First-principles data

| crystal | space group | case | expt. | functional | remark | volume [Å³ per atom] |
|---|---|---|---|---|---|---|
| rhombohedral Al2 Ni5 Pt1 | No. 166 | - | - | EAM (force field) | - | 12.4 |
| trigonal C1 N1 Ta4 | No. 149 | biaxially strained by -1.6% in the (11-20) plane | - | DFT (PBEsol) | - | 13.1 |
| cubic O4 S1 Zn1 | No. 216 | at 4.5 GPa | O4 S1 Zn1 (Pnma) at ambient pressure: volume = 11.48 Å³/atom (diffraction) | vdW-DF-cx | - | 18.9 |
| hexagonal C2 Nb1 Si1 | No. 186 | -1.6% uniaxial deformation along [11-20] | - | PET-OMat-S (machine-learned potential) | - | 12.4 |
| monoclinic Fe4 Ni3 Pt1 | No. 12 | biaxially strained by +1.5% in the (001) plane | - | EAM (force field) | - | 11.5 |
| hexagonal Pb1 Ta1 Te3 | No. 194 | at 2 GPa | - | SevenNet-0 (machine-learned potential) | doubtful: it relaxed to a cell whose proportions differ from the given one's by over 8% | 29.0 |
| layered hexagonal AlN | No. 194 | - | AlN (P63mc): volume = 10.43 Å³/atom (diffraction) | DFT (PBEsol) | - | 9.8 |
| In2AsSb | P3m1 | - | - | PBEsol+D3 | - | 31.3 |